tetragonal KCa4Ta3S12 in I-42d, no. 122 by HSE06 -> calculated direct gap E_g^dir 3.37 eV
enargite-type Cu3PSe4 by HSE06 -> calculated direct gap E_g^dir 1.10 eV [measured: band gap 1.35 eV (optical band gap)]
orthorhombic BaCu2Ge2O7 in Pnma, no. 62 by r2SCAN -> calculated direct gap E_g^dir 1.71 eV
monoclinic Hg2BOF3 in Cm, no. 8 by r²SCAN+rVV10 -> calculated direct gap E_g^dir 2.79 eV